When Ti$_{6}$InPb [P$\bar{6}$m2, no. 187] is calculated with LDA, the unit cell dimension a is 5.791 Å, the cell length c is 4.693 Å, the ρ is 7.423 g cm⁻³, the nearest-neighbor distance averaged over all atoms is 2.848 Å, the shortest In–neighbor distance in the first coordination shell is 2.896 Å and the distance from indium to the furthest atom in its first coordination sphere is 2.900 Å.
We ran PBE on Ga$_{3}$PAs$_{2}$ [P3m1, no. 156] (at 4 GPa) and found that its unit cell dimension a is 3.921 Å, its cell length c is 19.42 Å, its ρ is 5.011 g cm⁻³, its nearest-neighbor distance averaged over all atoms is 2.396 Å, its shortest P–neighbor distance in the first coordination shell is 2.355 Å and its distance from phosphorus to the furthest atom in its first coordination sphere is 2.385 Å.
When SrCu2O3 [Cmmm] (at 4.5 GPa) is calculated with r2SCAN, the unit cell dimension a is 3.895 Å, the b-axis lattice constant is 11.43 Å, the cell length c is 3.397 Å, the ρ is 5.772 g cm⁻³, the nearest-neighbor distance averaged over all atoms is 1.998 Å and the shortest Sr–neighbor distance in the first coordination shell is 2.584 Å. Experiment gives SrCu2O3 (Cmmm) a = 3.93 Å (290 K, powder X-ray diffraction, on the paper's own axes).
We ran LDA on TaMo$_{5}$ [P2/m, no. 10] (uniaxial strain ε = +3% along [010]) and found that its unit cell dimension a is 2.684 Å, its b-axis lattice constant is 4.548 Å, its cell length c is 7.611 Å, its ρ is 11.81 g cm⁻³, its nearest-neighbor distance averaged over all atoms is 2.654 Å and its shortest Mo–neighbor distance in the first coordination shell is 2.624 Å.
When Cu2CdTiS4 [I-42m] (-2.25% biaxial strain in the (110) plane) is calculated with PBEsol, the unit cell dimension a is 5.447 Å, the cell length c is 10.32 Å, the ρ is 4.514 g cm⁻³, the nearest-neighbor distance averaged over all atoms is 2.292 Å, the shortest Cd–neighbor distance in the first coordination shell is 2.497 Å and the distance from cadmium to the furthest atom in its first coordination sphere is 2.498 Å.
We ran PBEsol on MnP-type palladium monosilicide (+1.5% equibiaxial strain in (010)) and found that its unit cell dimension a is 5.627 Å, its b-axis lattice constant is 3.358 Å, its cell length c is 6.179 Å, its ρ is 7.653 g cm⁻³, its nearest-neighbor distance averaged over all atoms is 2.444 Å and its shortest Pd–neighbor distance in the first coordination shell is 2.444 Å. As measured, PdSi (Pnma) has a = 5.617, b = 3.391, c = 6.153 Å (diffraction, on the paper's own axes). As measured, unstrained PdSi (MnP type, Pnma) has a density of 7.693 g/cm³ (X-ray density).
When Sc$_{3}$Al$_{2}$N$_{5}$ [Immm, no. 71] (-1% equibiaxial strain in (001)) is calculated with PBEsol, the unit cell dimension a is 3.015 Å, the b-axis lattice constant is 4.343 Å, the cell length c is 15.29 Å, the ρ is 4.293 g cm⁻³, the nearest-neighbor distance averaged over all atoms is 2.113 Å and the shortest N–neighbor distance in the first coordination shell is 2.073 Å.
When Hg$_{4}$Zn$_{2}$Se$_{3}$Te$_{3}$ [Pm, no. 6] (+3% equibiaxial strain in (100)) is calculated with PBEsol, the unit cell dimension a is 7.321 Å, the b-axis lattice constant is 4.488 Å, the cell length c is 11.04 Å, the ρ is 7.110 g cm⁻³, the nearest-neighbor distance averaged over all atoms is 2.630 Å and the shortest Zn–neighbor distance in the first coordination shell is 2.479 Å.
We ran PBEsol on Ag$_{2}$SeS [R$\bar{3}$m, no. 166] and found that its unit cell dimension a is 3.729 Å, its cell length c is 18.41 Å, its ρ is 7.340 g cm⁻³ and its nearest-neighbor distance averaged over all atoms is 2.622 Å.
When WHfO$_{4}$ [Cmmm, no. 65] is calculated with PBE, the unit cell dimension a is 6.824 Å, the b-axis lattice constant is 6.998 Å, the cell length c is 3.066 Å, the ρ is 9.670 g cm⁻³, the nearest-neighbor distance averaged over all atoms is 2.045 Å and the shortest W–neighbor distance in the first coordination shell is 2.018 Å.
When Ba2Sr2MoRuO8 [Amm2] (-2% (001) biaxial strain) is calculated with PBE, the unit cell dimension a is 5.482 Å, the b-axis lattice constant is 5.486 Å, the cell length c is 13.47 Å, the ρ is 6.354 g cm⁻³, the nearest-neighbor distance averaged over all atoms is 2.174 Å and the shortest Mo–neighbor distance in the first coordination shell is 1.900 Å.
We ran PBE on CrMnO$_{4}$ [Cmmm, no. 65] and found that its unit cell dimension a is 6.280 Å, its b-axis lattice constant is 6.288 Å, its cell length c is 2.887 Å, its ρ is 4.979 g cm⁻³ and its nearest-neighbor distance averaged over all atoms is 1.895 Å.
When BCT-zinc oxide is calculated with PBE, the unit cell dimension a is 5.623 Å, the cell length c is 3.287 Å, the ρ is 5.201 g cm⁻³, the nearest-neighbor distance averaged over all atoms is 1.971 Å, the shortest Zn–neighbor distance in the first coordination shell is 1.971 Å and the distance from zinc to the furthest atom in its first coordination sphere is 2.042 Å. Experimentally, ZnO (zincite, P63mc) has a density of 5.6 g/cm³.
When Zn$_{5}$S$_{4}$Te [R3m, no. 160] is calculated with PBEsol, the unit cell dimension a is 3.885 Å, the cell length c is 47.71 Å, the ρ is 4.655 g cm⁻³ and the nearest-neighbor distance averaged over all atoms is 2.341 Å.
When SbFeO3 [R3m] (-1.5% uniaxial strain along [0001]) is calculated with r2SCAN, the unit cell dimension a is 5.643 Å, the cell length c is 7.014 Å, the ρ is 5.810 g cm⁻³, the nearest-neighbor distance averaged over all atoms is 1.940 Å, the shortest Fe–neighbor distance in the first coordination shell is 1.918 Å and the distance from iron to the furthest atom in its first coordination sphere is 1.918 Å.
When cubic ScPb$_{2}$TaO$_{6}$ [Fm$\bar{3}$m, no. 225] is calculated with r2SCAN, the unit cell dimension a is 8.146 Å, the ρ is 9.048 g cm⁻³ and the nearest-neighbor distance averaged over all atoms is 2.174 Å. In experiments on ScPb2TaO6 (Fm-3m), a = 8.136 Å (powder X-ray diffraction).
When Fe$_{3}$Mn$_{2}$Si$_{3}$ [Ibam, no. 72] is calculated with PBE, the unit cell dimension a is 8.905 Å, the b-axis lattice constant is 8.989 Å and the cell length c is 4.630 Å.
We ran PBE on GaAl$_{2}$P$_{2}$As [Imm2, no. 44] and found that its unit cell dimension a is 3.948 Å, its b-axis lattice constant is 11.84 Å, its cell length c is 5.580 Å, its ρ is 3.317 g cm⁻³ and its nearest-neighbor distance averaged over all atoms is 2.399 Å.
When Au4Ag5Sn3 [P3m1] (+2.4% biaxial strain in the (0001) plane) is calculated with PBEsol, the unit cell dimension a is 4.827 Å, the cell length c is 11.34 Å, the ρ is 12.22 g cm⁻³, the nearest-neighbor distance averaged over all atoms is 2.815 Å, the shortest Au–neighbor distance in the first coordination shell is 2.765 Å and the distance from gold to the furthest atom in its first coordination sphere is 3.457 Å.
When Tm$_{2}$Fe$_{17}$C$_{3}$ [R$\bar{3}$m, no. 166] is calculated with PBE, the unit cell dimension a is 8.567 Å and the cell length c is 12.49 Å.
We ran PBE on Mo$_{9}$NiSi$_{6}$ [I$\bar{4}$2m, no. 121] and found that its unit cell dimension a is 9.580 Å and its cell length c is 4.922 Å.
We ran PBE on PdCrO2 [R-3m] (remark: not the ground state) and found that its unit cell dimension a is 2.973 Å, its cell length c is 18.12 Å, its ρ is 6.840 g cm⁻³ and its nearest-neighbor distance averaged over all atoms is 1.994 Å. In the lab, PdCrO2 (R-3m) shows a = 2.923, c = 18.093 Å (delafossite, 300 K, hexagonal setting, synchrotron X-ray powder diffraction).
When zinc tin nitride [R3m, no. 160] is calculated with PBEsol, the unit cell dimension a is 3.383 Å, the cell length c is 16.38 Å, the ρ is 6.509 g cm⁻³, the nearest-neighbor distance averaged over all atoms is 2.039 Å, the shortest Zn–neighbor distance in the first coordination shell is 2.025 Å and the distance from zinc to the furthest atom in its first coordination sphere is 2.091 Å.
We ran PBEsol on TlGaPAs [P3m1] (+2% uniaxial strain along [0001]) and found that its unit cell dimension a is 4.077 Å, its cell length c is 6.971 Å, its ρ is 6.288 g cm⁻³, its nearest-neighbor distance averaged over all atoms is 2.504 Å, its shortest P–neighbor distance in the first coordination shell is 2.460 Å and its distance from phosphorus to the furthest atom in its first coordination sphere is 2.617 Å.
We ran PBEsol on MnZnTe$_{2}$ [P$\bar{4}$m2, no. 115] (+1.5% equibiaxial strain in (001)) and found that its unit cell dimension a is 4.349 Å, its cell length c is 6.075 Å, its ρ is 5.427 g cm⁻³, its nearest-neighbor distance averaged over all atoms is 2.649 Å, its shortest Te–neighbor distance in the first coordination shell is 2.645 Å and its distance from tellurium to the furthest atom in its first coordination sphere is 2.660 Å.
We ran PBE on vanadium dioxide [I4$_{1}$/amd, no. 141] (at 3 GPa) and found that its unit cell dimension a is 3.761 Å, its cell length c is 9.183 Å, its ρ is 4.242 g cm⁻³, its nearest-neighbor distance averaged over all atoms is 1.916 Å and its minimum nearest-neighbour distance for V is 1.916 Å. When VO2 (P21/c) at ambient pressure is measured, the density is 4.65 g/cm³ (specific gravity).
When CrTi$_{6}$C$_{4}$Al [P$\bar{6}$m2, no. 187] is calculated with PBE, the unit cell dimension a is 3.059 Å, the cell length c is 18.52 Å, the ρ is 4.583 g cm⁻³, the nearest-neighbor distance averaged over all atoms is 2.227 Å, the shortest Cr–neighbor distance in the first coordination shell is 2.801 Å and the distance from chromium to the furthest atom in its first coordination sphere is 3.059 Å.
We ran PBEsol on alpha-quartz germanium dioxide [P3$_{2}$21, no. 154] and found that its unit cell dimension a is 4.987 Å, its cell length c is 5.691 Å, its ρ is 4.251 g cm⁻³ and its nearest-neighbor distance averaged over all atoms is 1.752 Å. In the lab, it shows a = 4.987, c = 5.652 Å (alpha-quartz type, 300 K, diffraction) and a density of 4.228 g/cm³ (hexagonal, α-quartz type).
When Mn$_{2}$AuIn [P4/mmm, no. 123] (+2% equibiaxial strain in (110)) is calculated with PBE, the unit cell dimension a is 3.432 Å, the cell length c is 6.039 Å, the ρ is 9.847 g cm⁻³, the nearest-neighbor distance averaged over all atoms is 2.785 Å, the shortest In–neighbor distance in the first coordination shell is 2.903 Å and the distance from indium to the furthest atom in its first coordination sphere is 3.019 Å.
When AlW$_{2}$VO$_{8}$ [P2/c, no. 13] is calculated with PBE+U, the unit cell dimension a is 5.138 Å, the b-axis lattice constant is 5.548 Å, the cell length c is 10.50 Å and the interaxial angle β in the conventional cell is 118.9 deg.
We ran PBEsol on an atomically thin sheet of InScTe$_{3}$ and found that its unit cell dimension a is 4.156 Å, its b-axis lattice constant is 7.186 Å, its nearest-neighbor distance averaged over all atoms is 2.865 Å and its height difference Δz between the highest and lowest atoms is 6.893 Å.
When HgZnS$_{2}$ [P3m1, no. 156] (+1% equibiaxial strain in (11$\bar{2}$0)) is calculated with r2SCAN, the unit cell dimension a is 3.993 Å, the cell length c is 33.53 Å, the ρ is 5.985 g cm⁻³, the nearest-neighbor distance averaged over all atoms is 2.416 Å, the shortest Hg–neighbor distance in the first coordination shell is 2.522 Å and the distance from mercury to the furthest atom in its first coordination sphere is 2.555 Å.